First-principles data

optB88-vdW run on Ge3BrI5 (P3m1) finished: formation enthalpy = -0.76 eV/atom
PBE run on rhombohedral GaScO3 (R-3c) finished: stiffness matrix element C13 = 82.40 GPa, stiffness matrix element C33 = 168.8 GPa, stiffness matrix element C44 = 63.01 GPa, isotropic Poisson ratio (VRH) = 0.294, aggregate compressional wave velocity V_P = 7.187 km s⁻¹, polycrystalline shear wave velocity = 3.884 km s⁻¹
PET-OMat-S (machine-learned potential) run on Ni2OS (R-3m) finished: frequency of the lowest Γ-point optical mode (negative values denote imaginary frequencies) = 159.2 cm⁻¹
HSE06@PBE run on rhombohedral ZnSiO3 (R32), (0001) plane strained biaxially by +2% finished: calculated bandgap = 4.90 eV
PBE run on Sr2ScSbO6 (I4/m), on the lattice of Sr2GaSbO6 finished: CBM effective mass = 0.59 m₀
PET-MAD-S 1.6 (machine-learned potential) run on tetragonal BaSrHfSnO6 (P42/mmc), (001) plane strained biaxially by -3% finished: strain energy = 32.37 meV/atom, mean biaxial stress (tension positive) = -13.10 GPa
rSCAN run on cubic SrHfO3, pressure: 6 GPa finished: calculated minimum vertical band gap = 4.689 eV; vs lab value: SrHfO3 (Pnma): band gap 6.1 eV (film, spectroscopic ellipsometry)
optB88-vdW run on rhombohedral Mn2SbPSe6 (R3) finished: DOS within ~0.2 eV of E_F = 0.346 states/eV per atom, spin polarization around the Fermi energy = 99.48 %, highest spin moment of any atom = 3.938 Bohr magnetons
PET-OMAD-S (machine-learned potential) run on LaSc2S4I (P4/mmm) finished: cell volume per atom = 30.0 A^3/atom
PET-OMat-S (machine-learned potential) run on tetragonal Ag5Pd3 (I4/mmm) finished: stiffness matrix element C44 = 57.58 GPa
PBEsol run on anti-CdCl2-type Cs2O (R-3m), pressure: 2 GPa finished: CBM effective mass = 0.33 m₀
PBEsol run on Pt5Pd3Si8 (Pm) finished: unit cell dimension a = 5.560 angstrom, length of lattice vector b = 3.563 angstrom, c = 11.93 angstrom, volumetric mass density = 10.68 g/cm³, average nearest-neighbor distance ⟨d_NN⟩ = 2.425 angstrom, cell angle beta (conventional cell) = 90.01 deg
rev-vdW-DF2 run on tetragonal ZnSn3O4 (P4mm), pressure: 2 GPa finished: relative volume variation = -6.864 %
PBE run on WMoS4, sheet (remark: doubtful: the gap is so narrow that the bands may be crossed or inverted) finished: calculated minimum vertical band gap = 0.048 eV
PBEsol run on Li6CoSn2 (P-62m) finished: cell volume per atom = 17.0 A^3/atom
PBE+D3(BJ) run on rhombohedral Mg2SnSiO6 (R3) finished: bulk modulus = 165 GPa
r²SCAN+rVV10 run on hexagonal ZrMoS4 (P-6m2), (0001) plane strained biaxially by -2.4% finished: strain energy = 18.02 meV/atom, mean biaxial stress (tension positive) = -6.160 GPa
PET-MAD-S 1.6 (machine-learned potential) run on alpha-NaVO3 (C2/c) finished: cell volume per atom = 13.8 A^3/atom; vs lab value: NaVO3 (Cc): volume 13.74 Å³/atom (diffraction)
GFN1-xTB (tight binding) run on orthorhombic In4PAs3 (Cmm2), +3.6% biaxial strain in (100), no Poisson relaxation (remark: without LO-TO splitting) finished: highest phonon wavenumber at q = 0 (without LO–TO splitting) = 293 cm⁻¹
HSEsol run on NiCl2, sheet finished: CBM depth below vacuum = 4.08 eV
r²SCAN run on orthorhombic ZrAs2 (Pnma), applied [100]–[010] shear of +6.75% finished: average nearest-neighbor distance ⟨d_NN⟩ = 2.653 angstrom, min. Zr–1NN distance = 2.732 angstrom, distance from Zr to its farthest first-shell neighbor = 2.980 angstrom
PBE run on hexagonal RuAsBr (P-6m2), using the MoAsBr cell parameters finished: net magnetic moment μ = 0.00 μB/atom
SevenNet-0 (machine-learned potential) run on cubic Ag2SeBr6 (Fm-3m) finished: formation enthalpy = -0.13 eV/atom
PBE+rVV10L run on rhombohedral Hf2W2C3 (R-3m), +1.5% uniaxial strain parallel to [0001] finished: calculated bandgap = 0.00 eV